First-principles data

ZnAg3Zr4Bi4 (space group I4mm), on the lattice of Mg3ZnZr4Bi4 by PET-OMat-S (machine-learned potential) => lowest zone-center optical phonon frequency (negative if imaginary) 53.54 cm⁻¹
TlScS2 (space group P6_3/mmc) by DFT-HSE06 => theoretical band-gap energy 1.47 eV; vs lab value: band gap 1.51 eV (optical)
AlB2-type ZrB2 (space group P6/mmm), -1.6% uniaxial strain along [1-100] by SCAN+rVV10 => mean density of states in a window of roughly ±0.2 eV centred on EF 0.095 states/eV per atom, strain-induced change in total energy 4.613 meV atom⁻¹, uniaxial stress (tension positive) -9.213 GPa
Mg2HfO4 (space group Fd-3m), at 12 GPa by DFT-r2SCAN => lowest zone-center optical phonon frequency (negative if imaginary) 134.5 cm⁻¹, average lattice thermal conductivity at room temperature 23.92 W/mK, orientation-averaged phonon thermal conductivity at room temperature for isotopically pure material 24.43 W/mK
Mg2Zn2S3Te (space group P3m1) by PET-OMAD-S (machine-learned potential) (remark: without LO-TO splitting) => highest-frequency Γ mode without LO–TO splitting 386 cm⁻¹
BaAl2As2 (space group R-3m), on the lattice of BaGa2As2 by DFT-PBEsol => mean density of states in a window of roughly ±0.2 eV centred on EF 0.106 states/eV per atom
Cs2Bi2O5 (space group P1), -2.25% uniaxial strain along [100], other dimensions held by DFT-r2SCAN (remark: doubtful: this method may have relaxed the cell to another structure than the given one; without LO-TO splitting) => highest-frequency Γ mode without LO–TO splitting 617 cm⁻¹
RbLiZrF6 (space group P312) by DFT-HSE06 => bulk elastic modulus 24 GPa